orthorhombic CaGeO₃ perovskite by HSE06 -> theoretical bandgap 3.91 eV
tetragonal TlSe (space group I4/mcm), cell and ions relaxed in r2SCAN+rVV10 by DD-RSH-CAM (remark: without spin–orbit coupling, which may invert its bands) -> theoretical bandgap 0.50 eV [experiment: band gap 0.74 eV]
Nb₃LiO₈ (space group P2₁/c) by PBE0 -> theoretical bandgap 5.49 eV [experiment: band gap 3.76 eV (powder, diffuse reflectance)]
tetragonal TiBaO₃, r²SCAN-relaxed geometry by HSE06 -> theoretical bandgap 3.31 eV [experiment: band gap 3.2 eV]
chalcopyrite AgInSe2 (space group I-42d) by HSE06 -> theoretical bandgap 0.97 eV [experiment: band gap 1.24 eV (chalcopyrite)]
PdI₂O₆ (space group Pbca) by HSE06, corrected for spin-orbit coupling -> theoretical bandgap 3.07 eV
ilmenite TiNiO₃ (space group R3̄) by PBE+U -> theoretical bandgap 3.13 eV
ZrCuCsS₃ (space group Cmcm) by optB88-vdW -> theoretical bandgap 0.68 eV [experiment: band gap 1.42 eV (diffuse reflectance)]
NaCl-type TmTe, 4f electrons not frozen in the core, structure relaxed with r2SCAN+U by HSE06 -> theoretical bandgap 0.56 eV [experiment: band gap 0.35 eV]
CsLu7Se11 (space group Cmce), on the r2SCAN+rVV10 structure by HSE06 -> theoretical bandgap 2.25 eV
CsNbB2O6 (space group Pmn21) by HSE06 -> theoretical bandgap 5.13 eV
V₂NaO₅ (space group Pmmn) by PBE+U -> theoretical bandgap 0.83 eV [experiment: optical gap 0.9 eV (single crystal, 300 K, ellipsometry)]
monoclinic Ti₂Nd₂O₇ (space group P2₁) by B3LYP (remark: 4f levels left out) -> theoretical bandgap 4.97 eV
Bi2CdS4 (space group C2/m), on the r2SCAN+rVV10 structure by HLE17 -> theoretical bandgap 1.96 eV
Ba2V2Te2O11 (space group P21/m) by HSE06, corrected for spin-orbit coupling -> theoretical bandgap 4.66 eV
ZnCu₂SiS₄ (space group Pmn2₁) by HSE06 -> theoretical bandgap 2.64 eV [experiment: band gap 3.1 eV (wurtz-stannite, indirect, E parallel to c, extrapolated to 0 K)]
CuSCN (space group Pbca) by HSE06+D3 -> theoretical bandgap 3.74 eV [experiment: CuSCN (β, R3m): optical gap 3.6 eV (p-type, absorption edge at 345 nm, diffuse reflectance)]
Cu3PS4 (space group Pmn21), on the r2SCAN structure by an optimally tuned hybrid with spin-orbit coupling -> theoretical bandgap 2.36 eV
wurtzite-derived Zn₂PN₃, r²SCAN-relaxed geometry by LC-ωPBE -> theoretical bandgap 9.70 eV [experiment: optical gap 3.7 eV (at an unstated temperature, by diffuse reflectance spectroscopy, on a powder)]
omeiite (OsAs₂) (space group Pnnm) by rev-vdW-DF2 -> theoretical bandgap 0.58 eV [experiment: band gap 0.9 eV (powder, 300 K, optical reflectance)]
GaF₃ (space group R3̄c) by r2SCAN -> theoretical bandgap 6.22 eV [experiment: band gap 9.8 eV]
monoclinic HfO₂, r²SCAN-relaxed geometry by evGW0 -> theoretical bandgap 6.43 eV [experiment: band gap 6.0 eV (monoclinic, approximate)]
demicheleite-(Cl) (BiSCl), cell and ions relaxed in r2SCAN+rVV10 by GLLB-SC -> theoretical bandgap 3.18 eV [experiment: band gap 1.89 eV (SbSI type)]
MnNa₂Ge₂Se₆ (space group I4/mcm) by PBE0 -> theoretical bandgap 3.31 eV [experiment: optical gap 1.93 eV (an indirect gap, at an unstated temperature, by UV-vis-NIR spectroscopy)]